the scandium indium nitride Sc4In3N7 in R3m was studied in vdW-DF, where its formation energy equals -1.16 eV per atom. Within Buckingham (force field), rutile TiO2 in P42/mnm (+0.75% biaxial strain in the (001) plane) is found to have a volume of 10.2 Å³ per atom. In experiments on unstrained TiO2 (P42/mnm), the volume is 10.39 Å³/atom (diffraction). Within GGA-PBEsol, an isolated sheet of carbon (C) (+1.5% in-plane biaxial strain) (remark: doubtful) is found to have a work function of 4.44 eV. Within WC, YLuO3 in P3m1 is found to have an electron effective mass of 0.79 electron masses. ZnGePAs in R3m was studied in GGA-PBE, where its lattice constant a equals 3.991 Å, its lattice constant c equals 19.36 Å, its density equals 4.550 g/cm³, its mean distance to the nearest neighbour equals 2.408 Å, its shortest distance from As to its first shell of neighbours equals 2.399 Å and its longest distance from As to its first shell of neighbours equals 2.414 Å. the hafnium copper germanide Hf3Cu4Ge2 in P-62m was studied in r²SCAN, where its lattice constant a equals 6.330 Å, its lattice constant c equals 3.979 Å, its density equals 11.25 g/cm³, its mean distance to the nearest neighbour equals 2.513 Å, its shortest distance from Hf to its first shell of neighbours equals 2.602 Å and its longest distance from Hf to its first shell of neighbours equals 3.312 Å. HgGeSe2 in Pmn21 was studied in GGA-PBEsol, where its longest distance from Se to its first shell of neighbours equals 3.110 Å. Within GGA-PBE, iron(II) sulfide (FeS) in Pnma is found to have a density of 6.096 g/cm³, a mean distance to the nearest neighbour of 2.222 Å, a lattice constant a of 5.179 Å, a lattice constant b of 3.320 Å, a lattice constant c of 5.570 Å and a shortest distance from Fe to another atom of 2.222 Å. Experiment gives FeS (phase not stated) a density of 4740 kg/m³ (293 K). Within r²SCAN, Sc3GaB in Pm-3m (at 6 GPa) is found to have a lattice constant a of 4.521 Å, a density of 3.872 g/cm³, a mean distance to the nearest neighbour of 2.448 Å and a mean distance from the Ga site to its 12 nearest neighbours of 3.197 Å. the yttrium scandium nitride YScN2 in P4/mmm was studied in GGA-PBE, where its lattice constant a equals 3.349 Å, its lattice constant c equals 4.722 Å, its density equals 5.076 g/cm³, its mean distance to the nearest neighbour equals 2.361 Å, its shortest distance from N to its first shell of neighbours equals 2.361 Å and its longest distance from N to its first shell of neighbours equals 2.368 Å. the lithium copper chloride LiCuCl2 in P4/mmm was studied in GGA-PBEsol, where its lowest optical phonon at the zone centre (negative if imaginary) equals -144.9 cm⁻¹. Within PET-MAD-S 1.6 (machine-learned potential), TlIn3PAs3 in Amm2 is found to have a volume of 28.3 Å³ per atom. silver phosphide (Ag3P) in Pmm2 was studied in r²SCAN, where its density of states within about 0.2 eV of the Fermi level equals 0.267 states/eV per atom. Within r2SCAN+rVV10, WRe3O12 in Pmm2 (remark: doubtful) is found to have a density of states within about 0.4 eV of the Fermi level of 0.316 states/eV per atom. Within HSE06@PBE, a sheet of Al5Ga3Te4Se4 (+1.6% biaxial strain in its plane) is found to have a computed band gap of 2.06 eV. Within r²SCAN, potassium bromide (KBr) in Pm-3m is found to have an elastic constant C44 of 6.20 GPa, a Poisson's ratio (Hill average) of 0.273, a longitudinal speed of sound in a polycrystal of 3.215 km/s, a transverse speed of sound in a polycrystal of 1.796 km/s and an elastic Debye temperature of 188.7 K. Experimentally, KBr (Fm-3m) has a transverse speed of sound of 1.7 km/s (at 298 K). Experimentally, KBr (NaCl structure, Fm-3m) has a longitudinal speed of sound of 3.032 km/s (polycrystal, derived from elastic constants and density, VRH average). Experimentally, KBr (NaCl type, Fm-3m) has a Debye temperature of 170 K (from elastic constants). Experimentally, KBr (rock salt, Fm-3m) has a Poisson's ratio of 0.272 (293 K, Hill average of single-crystal constants, resonance). ilmenite silver bismuthate (-1.6% (0001) biaxial strain) was studied in GGA-PBEsol (remark: doubtful), where its density of states within about 0.2 eV of the Fermi level equals 0.223 states/eV per atom. the gallium aluminum sulfide GaAlS3 in R-3 was studied in MACE-MPA-0 (machine-learned potential), where its bulk modulus equals 89 GPa. Within GGA-PBE, In2AlPAs2 in Cm is found to have an electron effective mass of 0.04 electron masses. Within GGA-PBE, Ga6NP5 in C222 (-1.2% (001) biaxial strain) is found to have a volume of 18.8 Å³ per atom. Cd2AsI in P-6m2 was studied in GGA-PBEsol, where its formation energy equals -0.17 eV per atom. Within r²SCAN, LiGe2C4 in Amm2 is found to have a density of states within about 0.2 eV of the Fermi level of 0.288 states/eV per atom. Within rev-vdW-DF2, PtGeSb2Te5 in P3m1 (-1.5% (0001) biaxial strain) is found to have a lattice constant a of 4.098 Å, a lattice constant c of 17.27 Å, a density of 7.599 g/cm³, a mean distance to the nearest neighbour of 2.891 Å, a shortest distance from Pt to its first shell of neighbours of 2.753 Å and a longest distance from Pt to its first shell of neighbours of 2.757 Å. Within PET-OMat-S (machine-learned potential), intermetallic Ag4CuNiSn2 in Pm is found to have a volume of 17.6 Å³ per atom.